Rb2Ba2SeS2 (No. 166) by DFT-HSE06 → calculated direct band gap 3.31 eV, calculated fundamental gap including spin–orbit effects 3.17 eV, mass density 3.89 g/cc, formation energy with respect to competing phases 102 meV/atom
Ca4ReN4 (No. 2) by DFT-HSE06 → calculated direct band gap 0.81 eV
CsSe4S5 (No. 2) by DFT-HSE06 → calculated direct band gap 1.33 eV
Sc6TeO12 (R-3) by HSEsol → calculated direct band gap 5.66 eV, calculated fundamental gap including spin–orbit effects 5.67 eV, mass density 4.66 g/cc, formation energy with respect to competing phases -24 meV/atom
Hf2Os4AlSb (No. 123) by DFT-HSE06 → calculated direct band gap 1.28 eV, calculated fundamental gap including spin–orbit effects 0.74 eV
Mg4InO4N (No. 87) by DFT-HSE06 → calculated direct band gap 4.27 eV, calculated fundamental gap including spin–orbit effects 3.84 eV, mass density 4.76 g/cc, formation energy with respect to competing phases 157 meV/atom
InS (No. 160) by DFT-HSE06 → calculated direct band gap 1.65 eV; vs lab value: InS (Pnnm): smallest direct gap = 2.44 eV (single crystal, 300 K, optical measurements)
PrGaO3 (No. 167) by DFT-HSE06 (remark: 4f levels left out) → calculated direct band gap 5.70 eV